Simulation summary

Crystal & Space group & Case & lab value & Functional & Remark & Result \\
\hline
cubic Sr4Cl7F & No. 215 & - & - & PBEsol & - & ω_max(Γ) of the simulation cell 218.8 cm⁻¹ \\
β-CoAl & - & - & - & PBEsol & - & density of electronic states g(E) within roughly 0.2 eV on either side of the Fermi level 0.420 states/eV per atom; Fermi-surface average of vF 3.211 10⁵ m/s; isotropically averaged Drude plasma energy 4.045 eV; product of resistivity and electron mean free path, averaged over directions 16.96 10⁻¹⁶ Ω m² \\
CsCl-type MgAg & - & at a pressure of 10 GPa & - & PBE+D4 & - & density of electronic states g(E) within roughly 0.2 eV on either side of the Fermi level 0.268 states/eV per atom; Fermi-surface average of vF 13.09 10⁵ m/s; isotropically averaged Drude plasma energy 8.802 eV; product of resistivity and electron mean free path, averaged over directions 8.698 10⁻¹⁶ Ω m² \\
hexagonal AlCu & No. 194 & - & - & r2SCAN & - & density of electronic states g(E) within roughly 0.2 eV on either side of the Fermi level 0.230 states/eV per atom; Fermi-surface average of vF 7.956 10⁵ m/s; isotropically averaged Drude plasma energy 6.128 eV; ab-plane unscreened plasma frequency 5.986 eV; free-carrier plasma energy in the c direction 6.404 eV; product of resistivity and electron mean free path, averaged over directions 12.83 10⁻¹⁶ Ω m² \\
MgCu2-type SrAl2 & No. 227 & - & - & r2SCAN & - & λe-ph 0.424; electron mean free path at 300 K 8.189 nm \\
Ti2AlB6 & R-3m & - & - & LDA & - & formation energy from the elements -0.76 eV per atom \\
rhombohedral RbO3F & No. 160 & - & - & GW (G0W0@PBEsol) & - & calculated direct gap Eg,dir 5.500 eV \\
cubic TiPtSn & No. 216 & lattice fixed to that of TiPtGe & - & PBEsol & - & mean nearest-neighbour distance 2.563 Å; mean distance between the tin site and the 4 closest atoms 2.563 Å \\
trigonal WAlC2 & No. 156 & - & - & PET-MAD-S 1.6 (machine-learned potential) & without LO-TO splitting & top zone-centre optical mode 794 cm⁻¹ \\
tetragonal Ge5Sn & No. 119 & - & - & PET-OMAD-S (machine-learned potential) & - & B0 58 GPa \\
tetragonal ordered Hf0.25Zr0.25Ti0.5N & No. 99 & - & - & PBEsol & without LO-TO splitting & top zone-centre optical mode 622 cm⁻¹ \\
BaAlGeH & P3m1 & +0.8% uniaxial strain along [0001] & - & PBEsol & - & B0 50 GPa \\
ZrNi2Si2 & I4/mmm & - & - & PBEsol & - & elastic tensor component C33 292.5 GPa; elastic tensor component C44 102.6 GPa; Hill-averaged Poisson ratio 0.296; longitudinal wave velocity of the polycrystalline aggregate 6.784 km/s; transverse sound velocity vt of the polycrystalline aggregate 3.651 km/s; ΘD (elastic) 510.6 K \\
delafossite CuRhO2 & R-3m & - & - & PET-OMat-S (machine-learned potential) & - & elastic tensor component C44 12.04 GPa; Hill-averaged Poisson ratio 0.404; longitudinal wave velocity of the polycrystalline aggregate 5.389 km/s; transverse sound velocity vt of the polycrystalline aggregate 2.164 km/s; ΘD (elastic) 318.9 K \\
trigonal ZrWN & No. 156 & - & - & PBEsol & - & density of electronic states g(E) within roughly 0.2 eV on either side of the Fermi level 0.312 states/eV per atom; Fermi-surface average of vF 6.296 10⁵ m/s; VRH shear modulus G 125.2 GPa; E_VRH 321.3 GPa; elastic tensor component C11 430.4 GPa; elastic tensor component C12 110.7 GPa \\
orthorhombic HfPtSi & No. 62 & - & a = 6.544, b = 3.88, c = 7.5 Å (X-ray diffraction, on the paper's own axes) & PBEsol & - & ρ_calc 14.12 g/cc; mean nearest-neighbour distance 2.546 Å; cell length a 6.519 Å; cell length b 3.867 Å; cell length c 7.496 Å; mean distance between the hafnium site and the 15 closest atoms 3.018 Å \\